Q: What does HSE06 hybrid DFT give for a neutral B interstitial in YbSi3 [I4/mmm] (64-atom cell, Yb-rich) (remark: doubtful: it includes the strain energy of another functional's geometry)?
A: The formation enthalpy is 1.9 eV.

Q: What does DFT (PBEsol) give for AgHg2GaSe3S [Cm, No. 8]?
A: The formation energy is -0.3 eV per atom.

Q: What does rMS-RPBEl give for a ScTiIrNi(110) slab [F-43m, No. 216] (4.4 Å film) (remark: doubtful: it includes the strain energy of another functional's geometry)?
A: The surface formation energy is 1.4 J/m^2.

Q: What does DFT (PBEsol) give for an Au2Al(110) slab [Fm-3m, No. 225] (8.5 Å film) (remark: doubtful)?
A: The WF is 4.7 eV.

Experiment gives WO3 (P21/c) a band gap of 2.8 eV (n-type).
Task: estimate the HSE06 hybrid DFT result for WO3 [Pbcn, No. 60].
Answer: computed max. energy gap near E_F 2.890 eV and computed gap between the highest occupied and lowest unoccupied levels 2.890 eV

Q: What does r²SCAN+D4 give for a neutral Xe interstitial in LiZnCl3 [C2/m] (30-atom cell, from the pure elements) (remark: doubtful: it includes the strain energy of another functional's geometry)?
A: The formation enthalpy is 2.1 eV.

Q: What does r²SCAN+rVV10 give for a gold-for-copper substitution in LaCu2Sb2Se2O4 [I4/mmm, No. 139] (1 in 8)?
A: The substitution energy is 0.9 eV.

Task: estimate the DFT (PBEsol) result for a USiSe(100) slab [I4/mmm, No. 139] (3.9 Å film).
Answer: surface formation energy 1.3 J/m^2

Task: estimate the r2SCAN meta-GGA result for a chlorine-for-oxygen substitution (site 4 of 4) in RbSO4F [P-1, No. 2] (1 in 16).
Answer: computed max. energy gap near E_F 1.873 eV and computed gap between the highest occupied and lowest unoccupied levels 1.527 eV

Q: What does HSE06 hybrid DFT give for an Y2FeGa6(111) slab [Fm-3m, No. 225] (9.9 Å film) (remark: doubtful)?
A: The spin polarization near E_F is 7.46 %.

Q: What does r²SCAN+SOC give for the (100) surface of Cs2HfCl4Br2 [C2/m] (12.7 Å film) (remark: doubtful: it includes the strain energy of another functional's geometry)?
A: The surface formation energy is 0.1 J/m^2.

Q: What does DFT (PBEsol) give for the (10-10) surface of V3Cr3Ge2 [R32] (7.5 Å film)?
A: The DOS within ~0.2 eV of E_F is 0.970 states/eV per atom.

Q: What does PET-MAD-S 1.6 (machine-learned potential) give for Cu4Zn2Sn2Se3STe4 [Cm, No. 8]?
A: The formation energy is -0.4 eV per atom.

Q: What does DFT-LDA give for a 2D sheet of ordered ZrS1.5Se0.5 [Pmn21, No. 31] (2 layers)?
A: The computed band-gap energy is 0.7 eV.

Q: What does DFT-LDA give for VPd3Cu2 [P4/mmm]?
A: The DOS within ~0.2 eV of E_F is 0.811 states/eV per atom.

Task: estimate the DFT-LDA result for ScFeRuCP [Cmc21, No. 36].
Answer: DOS within ~0.4 eV of E_F 0.512 states/eV per atom

Task: estimate the DFT (PBEsol) result for CaLa2Ag6 [P6/mmm, No. 191] (remark: without LO-TO splitting).
Answer: highest Γ-point phonon frequency 168 cm^-1

Q: What does r2SCAN meta-GGA give for PtPd3Bi8 [R-3]?
A: The unit cell dimension a is 9.550 angstrom and the cell parameter along the c axis is 11.81 angstrom.

Task: estimate the DFT (PBEsol) result for Co4Pt5Ni [P4/mmm, No. 123].
Answer: B_0 253 GPa

Q: What does HSE06 hybrid DFT give for a Co4PdNi(11-20) slab [P-6m2, No. 187] (3.8 Å film)?
A: The net spin moment is 1.6 Bohr magnetons per atom.

As measured, SnO2 (Pbcn) has a band gap of 3.74 eV (film, optical transmission).
Task: estimate the HSE06 hybrid DFT result for P substituting for Sn in alpha-PbO2-type SnO2 [Pbcn] (1 in 8).
Answer: computed max. energy gap near E_F 2.304 eV and computed gap between the highest occupied and lowest unoccupied levels 0.000 eV

Q: What does r2SCAN meta-GGA give for Hg3Se2Te [Cc, No. 9]?
A: The formation energy is -0.2 eV per atom.

Q: What does PET-MAD-S 1.6 (machine-learned potential) give for the (110) surface of MgInSnBi [P4mm] (9.7 Å film)?
A: The surface formation energy is 0.4 J/m^2.

Task: estimate the MACE-MPA-0 (machine-learned potential) result for Ca3MnGa3Ge2 [P-62m, No. 189].
Answer: lowest Γ-point phonon frequency excluding acoustic modes (imaginary reported as negative) 79.25 cm^-1